formula  space group  case  experimental value  theory  remark  result
magnesium zinc silver fluoride MgZnAgF<sub>5</sub>  Cmc2<sub>1</sub>, #36  -  -  PBEsol  -  static k value 7.5
potassium tin selenide KSn<sub>2</sub>Se<sub>4</sub>  P1, #1  -  -  r2SCAN  -  cell parameter a 6.563 angstrom; lattice parameter b 7.520 angstrom; lattice parameter c 10.12 angstrom
Ca-In compound Ca<sub>2</sub>In  Pnma, #62  (0 1 0) face, 8.0 Å thin film  -  r2SCAN  doubtful: it includes the strain energy of another functional's geometry  surface energy σ 0.73 J/m^2
CsMoTeO<sub>6</sub>  P312, #149  (11-20) face, 10.7 Å thin film  -  HSE06  -  electron affinity 4.21 eV
A15 Nb<sub>3</sub>Pt  -  substitutional vanadium on the platinum site, on 1 of 8 sublattice sites  -  MS-B86bl  doubtful: it includes the strain energy of another functional's geometry  substitution energy E<sub>sub</sub> 1.25 eV
zirconium palladium arsenide ZrPd<sub>5</sub>As  P4/mmm, #123  neutral native zirconium interstitial (Zr<sub>i</sub>), periodic cell with 28 atoms  -  HSE06  -  DOS within ~0.4 eV of E<sub>F</sub> 0.312 states/eV per atom
Sn-Au compound SnAu  Pm-3m, #221  (1 1 0) face, 7.4 Å thin film  -  LDA  doubtful: it includes the strain energy of another functional's geometry  surface energy σ 0.63 J/m^2
InAsF<sub>6</sub>  R-3, #148  (11-20) face, 11.4 Å thin film  -  PBEsol  -  surface energy σ 0.06 J/m^2
Co<sub>3</sub>C<sub>2</sub>Se<sub>2</sub>O<sub>10</sub>  C2/m, #12  substitutional iridium on the cobalt site (IrCo) (site 1 of 2), on 1 of 6 sublattice sites  -  PBEsol+DMFT  -  largest persistent d-electron local moment in the paramagnet 2.877 Bohr magnetons; largest instantaneous d-shell moment m<sub>inst</sub> 2.903 Bohr magnetons
Ag-In compound Ag<sub>2</sub>In  Pnma, #62  (0 1 0) face, 4.2 Å thin film  -  r2SCAN+SOC  doubtful  DOS within ~0.2 eV of E<sub>F</sub> 0.267 states/eV per atom
CaTi2O4-type MgCr<sub>2</sub>O<sub>4</sub>  -  substitutional sulfur on the oxygen site (SO) (next to 3 Cr and 2 Mg), on 1 of 24 sublattice sites  MgCr2O4 (Fd-3m): optical gap = 1.95 eV (nanostructure, diffuse reflectance)  PBEsol  not the ground state  theoretical maximum gap around the Fermi energy 0.312 eV; theoretical electronic gap between occupied and empty levels 0.312 eV
ordered Cd<sub>0.5</sub>Hg<sub>0.5</sub>S  Cmmm, #65  -  -  CAM-B3LYP  doubtful: it includes the strain energy of another functional's geometry  mixing energy relative to HgS and CdS in the P42/mnm structure 3.126 meV atom⁻¹